Computed values

PET-OMAD-S (machine-learned potential) gives cubic Nb6AlAs [#200] a lowest optical phonon at the zone centre (negative if imaginary) of 98.29 cm⁻¹.
revPBE gives trigonal HfCrC [#156] (keeping the HfMoC lattice) a density of states within about 0.2 eV of the Fermi level of 0.816 states/eV per atom, a mean Fermi velocity of 2.150 10⁵ m/s, a spin polarisation near the Fermi level of -24.73 % and a largest spin moment on one atom of 1.599 μB.
PBEsol predicts that inverse perovskite lithium barium fluoride (shear strain of +3% between the [110] and [001] directions) has a mean distance to the nearest neighbour of 2.135 Å, a shortest distance from F to its first shell of neighbours of 1.978 Å and a longest distance from F to its first shell of neighbours of 1.978 Å.
PBEsol predicts that tetragonal NbZrTi2O8 [#115] has a volume of 10 Å³ per atom.
PBE+D3(BJ) predicts that trigonal In4TeSe2S [#156] (ordered, space group P3m1, 25% unlike pairs) has a volume of 30 Å³ per atom.
r2SCAN predicts that tetragonal MnFeNi [#107] has a net magnetic moment of 0.0 μB per atom.
revPBE predicts that NbGa2 [P6/mmm] has a volume of 17 Å³ per atom.
LAK predicts that Nb3TaO8 [C222] (at 16 GPa) (remark: doubtful: the average over energy may be far from the value at the Fermi level itself, and can even change the other way) has a density of states within about 0.4 eV of the Fermi level of 0.142 states/eV per atom.
LDA predicts that trigonal tellurium ((10-10) in-plane biaxial strain of -0.5%) (remark: without LO-TO splitting) has a highest zone-center phonon frequency of 125 cm⁻¹. In the lab, unstrained Te (crystalline tellurium (helical chains), P3121) shows a highest zone-centre phonon of 144 cm⁻¹ (Raman spectroscopy).
LAK gives tetragonal TaRuCo2 [#123] (shear strain of +3% between the [001] and [110] directions) a computed band gap of 0.0 eV.
PBEsol predicts that trigonal In2GaAs3 [#156] has a shear modulus (Hill average) of 29.79 GPa, a Young's modulus (Hill average) of 76.42 GPa, an elastic constant C11 of 102.3 GPa, an elastic constant C12 of 38.05 GPa, an elastic constant C13 of 33.09 GPa and an elastic constant C33 of 115.0 GPa.
HSE06 gives zincblende indium phosphide [#216] ((001) in-plane biaxial strain of -0.5%) a computed band gap of 1.1 eV. Measurements on unstrained InP (sphalerite, F-43m) find a band gap of 1.3 eV.
MS2 gives rhombohedral Li2TiWO6 [#146] (at p = 9 GPa) a computed band gap of 3.9 eV.
vdW-DF-C09 predicts that orthorhombic MgFe2O4 (magnesium ferrite) [#63] has a volume of 9 Å³ per atom. In experiments on MgFe2O4 (P4122), the volume is 9.98 Å³/atom (diffraction).
PBEsol gives tetragonal CdF2 (cadmium fluoride) [#136] ((001) in-plane biaxial strain of +2.4%) a volume of 16 Å³ per atom. In the lab, unstrained CdF2 (Fm-3m) shows a volume of 13.03 Å³/atom (diffraction).
SevenNet-0 (machine-learned potential) gives tetragonal Nb4CN2 [#139] a formation energy of -0.8 eV per atom.
PBE gives tetragonal Si2CGe [#115] a density of states within about 0.2 eV of the Fermi level of 0.202 states/eV per atom.
PBEsol gives CuPt-ordered GaAlAs2 [R3m] (-1.5% uniaxial strain along [0001]) (remark: without LO-TO splitting) a highest zone-center phonon frequency of 365 cm⁻¹.
r2SCAN predicts that hcp osmium has a density of states within about 0.2 eV of the Fermi level of 0.554 states/eV per atom and a mean Fermi velocity of 8.329 10⁵ m/s.
LDA gives tetragonal SnSiGe2 [#115] (-3% [100] uniaxial strain, lateral dimensions fixed) a mean distance to the nearest neighbour of 2.433 Å, a shortest distance from Ge to its first shell of neighbours of 2.384 Å and a longest distance from Ge to its first shell of neighbours of 2.566 Å.
PW91 gives trigonal Zn6S3SeTe2 [#156] a computed band gap of 0.4 eV.
LDA predicts that trigonal NiCoIn [#156] has a net magnetic moment of 0.4 μB per atom.
PBE gives HfTi4N5 [R-3m] (+1.5% uniaxial strain along [11-20], other dimensions held) a mean distance to the nearest neighbour of 2.148 Å, a shortest distance from N to its first shell of neighbours of 2.133 Å and a longest distance from N to its first shell of neighbours of 2.229 Å.
HSE06@PBE gives monoclinic Mo4Se5S3 [#8] (uniaxial strain ε = -1% along [010]) a computed smallest direct gap of 1.836 eV.